Simulation summary

Calculations on tetragonal LiHg2InSe2S2 (P-4) ((001) biaxial strain, ε = +1%) with rSCAN yield a calculated band gap of 1.0 eV. Calculations on tetragonal potassium hexabromostannate (I4/m) with HSE06 hybrid DFT yield a formation energy of -1.3 eV per atom. Measurements on K2SnBr6 (P21/c) find a formation enthalpy of -1214 kJ/mol (at 298 K, by solution calorimetry). With DD-r2SCANH, we obtain for triclinic ScPS2Se2 (P1) a calculated band gap of 2.0 eV. Calculations on trigonal Ga3Se2S (P3m1) ((0001) biaxial strain, ε = -1.5%) with DD-RSH-CAM yield a calculated band gap of 2.4 eV. Calculations on monoclinic ordered HgS0.75Te0.25 (Pm) with PET-OMat-S (machine-learned potential) yield a volume of 29 Å³ per atom. Calculations on tetragonal Sc4In3N7 (I4/mmm) ((001) biaxial strain, ε = -0.5%) with r2SCAN meta-GGA yield a strain normal to the (001) plane of 0.397 %. Calculations on tetragonal PbGe4SiN8 (I-4) (uniaxial ε_[001] = +1.6%, ε⊥ = 0) with r2SCAN meta-GGA yield an energy relative to the unstrained cell of 2.219 meV/atom and a uniaxial stress, positive in tension of 4.186 GPa. With DFT (PBEsol), we obtain for triclinic ordered Ba0.5Ca2.5IrO6 (P1) a calculated band gap of 0.2 eV. Calculations on WAl5 (R32) with DFT (PBEsol) yield a density of states within about 0.2 eV of the Fermi level of 0.261 states/eV per atom. With r2SCAN50, we obtain for tetragonal CaPbMo2O8 (I-4) a calculated smallest direct gap of 6.862 eV and a median energy of the optical transitions of 11.40 eV. With DFT (PBEsol), we obtain for orthorhombic NiPt (Amm2) a volume of 13 Å³ per atom. Calculations on Na2UO4 (I4/mmm) with DFT (PBEsol) (remark: without LO-TO splitting) yield a highest zone-center phonon of 729 cm⁻¹. With DD-RSH-CAM, we obtain for cubic BaHfPb2O6 (F-43m) a calculated smallest direct gap of 4.923 eV and a median energy of the optical transitions of 9.429 eV. With HSE06 hybrid DFT, we obtain for monoclinic Mg6Cd2Zn4Te3Se9 (Pm) (cell parameters taken from Mg6Cd2Zn4Te3S9) a calculated band gap of 1.2 eV. Calculations on monoclinic Mg2SnO3 (P2/m) with B1WC (remark: doubtful) yield a calculated smallest direct gap of 0.692 eV and a median energy of the optical transitions of 3.930 eV. Calculations on orthorhombic Pt4Cu3Ag2 (Imm2) with DFT (PBEsol) yield a density of states within about 0.2 eV of the Fermi level of 0.749 states/eV per atom.